{"formula": "PbHfSiO5", "sg": "C2/c", "xc": "r²SCAN", "mean atomic volume [Å3/atom]": 13.6}
{"formula": "Ca₅N₂SSe", "sg": "Cm, no. 8", "xc": "RS-DDH", "calculated band-gap energy [eV]": 2.42}
{"formula": "Cu₂Nb", "sg": "I4/mmm, no. 139", "case": "lattice parameters set to MoCu₂ values", "xc": "HSE06", "C13 [GPa]": 157.6, "C33 [GPa]": 257.7, "C44 [GPa]": 110.9, "Poisson's ratio (Hill)": 0.395, "longitudinal acoustic velocity (polycrystalline average) [km s⁻¹]": 5.296, "S-wave velocity of the polycrystalline material [km s⁻¹]": 2.209}
{"formula": "Cd₄S₂SeTe", "sg": "P3m1, no. 156", "xc": "AM05", "formation energy from the elements [eV/atom]": -0.51}
{"formula": "Au₂Mn", "sg": "I4/mmm, no. 139", "experiment": "ordered moment = 3.04 μB (tetragonal, for Mn, 290 K)", "xc": "r²SCAN", "average DOS within approximately ±0.2 eV of the Fermi level [states/eV per atom]": 0.321, "Fermi velocity averaged over the Fermi surface [10⁵ m/s]": 8.683, "spin polarization near EF [%]": -13.04, "highest spin moment of any atom [μB]": 4.223}
{"formula": "HfPt₂S₃Se₃", "sg": "P3m1, no. 156", "xc": "PET-MAD-S 1.6+D3(BJ) (machine-learned potential)", "bulk modulus [GPa]": 45}
{"formula": "CrAg5", "sg": "Cmmm", "xc": "rVV10", "net magnetic moment μ [μ_B/atom]": 0.71}
{"formula": "PtS₄Sn", "sg": "P2/c, no. 13", "xc": "PET-OMat-S (machine-learned potential)", "formation energy from the elements [eV/atom]": -0.41}
{"formula": "LiMgRbTe₂", "sg": "I4̄m2, no. 119", "xc": "PBEsol", "C33 [GPa]": 31.82, "C44 [GPa]": 6.97, "Poisson's ratio (Hill)": 0.272, "longitudinal acoustic velocity (polycrystalline average) [km s⁻¹]": 2.917, "S-wave velocity of the polycrystalline material [km s⁻¹]": 1.633, "elastic-constant Debye temperature TD [K]": 171.9}
{"formula": "nickel trialuminide (NiAl₃)", "sg": "P6₃/mmc, no. 194", "xc": "PBEsol", "average DOS within approximately ±0.2 eV of the Fermi level [states/eV per atom]": 0.502}
{"formula": "C12H14Cl2N2O8", "sg": "P-1", "case": "at 4.5 GPa", "experiment": "C12H14Cl2N2O8 (P-1) at ambient pressure: volume = 10.17 Å³/atom (120 K, diffraction)", "xc": "PET-OMat-S+D3(BJ) (machine-learned potential)", "mean atomic volume [Å3/atom]": 8.4}
{"formula": "dicobalt silicide (Co₂Si)", "sg": "P6₃/mmc, no. 194", "xc": "r²SCAN", "average DOS within approximately ±0.2 eV of the Fermi level [states/eV per atom]": 0.748}
{"formula": "AsGa₂In₂Sb₃", "sg": "P3m1, no. 156", "xc": "r²SCAN", "Hill shear modulus [GPa]": 25.78, "E_VRH [GPa]": 65.77, "C11 [GPa]": 82.70, "C12 [GPa]": 33.79, "C13 [GPa]": 24.58, "C33 [GPa]": 109.0}
{"formula": "MgSc2Se4", "sg": "I-4", "xc": "r²SCAN", "C13 [GPa]": 21.51, "C33 [GPa]": 35.08, "C44 [GPa]": 13.76, "Poisson's ratio (Hill)": 0.329, "longitudinal acoustic velocity (polycrystalline average) [km s⁻¹]": 3.316, "S-wave velocity of the polycrystalline material [km s⁻¹]": 1.673}
{"formula": "Cd2Ta2O7", "sg": "C2/m", "case": "on the lattice of Ca2Ta2O7", "xc": "r²SCAN", "calculated min. direct gap [eV]": 3.810}
{"formula": "InMg₂Pt₂Zn", "sg": "P4̄m2, no. 115", "case": "at p = 4 GPa", "xc": "r²SCAN", "volumetric change [%]": -3.903}
{"formula": "Co₅Ni₃Pt₂", "sg": "P3m1, no. 156", "case": "at p = 5 GPa", "xc": "PBEsol", "mean atomic volume [Å3/atom]": 11.4}
{"formula": "Ta3FePt", "sg": "Cmme", "xc": "PBEsol", "average DOS within approximately ±0.4 eV of the Fermi level [states/eV per atom]": 0.869, "spin polarization near EF [%]": -10.37, "highest spin moment of any atom [μB]": 2.073}
{"formula": "SbOBr", "sg": "P4/nmm", "case": "+4.5% biaxial strain in the (001) plane, other dimensions held", "xc": "OFR2", "electron band mass [mₑ]": 0.34}
{"formula": "Mg₄Te₅Zn", "sg": "R3̄m, no. 166", "xc": "r²SCAN+D4", "formation energy from the elements [eV/atom]": -0.84}
{"formula": "Al₄MgO₈Zn", "sg": "F4̄3m, no. 216", "case": "at p = 8 GPa", "xc": "r²SCAN", "a-axis length [Å]": 7.984, "density ρ [g/cm^3]": 4.249, "nearest-neighbor distance averaged over all atoms [Å]": 1.896, "average distance from the Mg site to its 4 nearest neighbors [Å]": 1.912}
{"formula": "Pb₆STe₆Zn", "sg": "R3m, no. 160", "xc": "PET-OMAD-S (machine-learned potential)", "Hill shear modulus [GPa]": 10.52, "E_VRH [GPa]": 29.24, "C11 [GPa]": 50.60, "C12 [GPa]": 42.73, "C13 [GPa]": 36.52, "C33 [GPa]": 65.71}
{"formula": "Cd₂SeTe", "sg": "P4/nmm, no. 129", "xc": "mTASK", "average DOS within approximately ±0.2 eV of the Fermi level [states/eV per atom]": 0.115}
{"formula": "AsNa₆PS₈", "sg": "Pm, no. 6", "xc": "r²SCAN", "mean atomic volume [Å3/atom]": 26.2}